Computed values

At the r²SCAN level, Li3ScAs2 in P-3m1, No. 164 shows a mean atomic volume of 16.0 Å3/atom. According to TM, RuPt2Ni2Si5 in P4mm, No. 99 has a DOS near EF (about ±0.2 eV) of 0.366 states/eV per atom. According to r²SCAN, B2Al5P7 in R3m, No. 160 (under an applied pressure of 8 GPa) has a computed band gap of 1.16 eV. According to r²SCAN, 211 MAX phase V2AlC (-2.4% (11-20) biaxial strain) has a lattice parameter along the a axis of 2.846 Å, a lattice parameter c of 12.80 Å, a mass density of 5.109 g/cm³, a mean NN distance of 2.153 Å, a shortest center-to-vertex distance in the V coordination polyhedron of 1.983 Å and a first-shell V bond distance (max.) of 2.011 Å. When unstrained V2AlC (MAX phase, P63/mmc) is measured, the density is 4.87 g/cm³ (single crystal, theoretical density from lattice constants). When unstrained V2AlC (P63/mmc) is measured, a = 2.918 Å (powder, X-ray diffraction). At the PET-MAD-S 1.6 (machine-learned potential) level, BaAu2AlSn in P4/nmm (at 1.5 GPa) shows a mean atomic volume of 24.0 Å3/atom. According to SOGGA11, Cu4RuAl5 in P4/mmm, No. 123 has a computed band gap of 0.00 eV. At the GGA-PBEsol level, GdCuO3 in R-3c, No. 167 shows a net magnetic moment μ of 1.39 Bohr magnetons per atom. According to r²SCAN, YInHf2O7 in Imma has an electron effective mass m* of 0.34 m_e.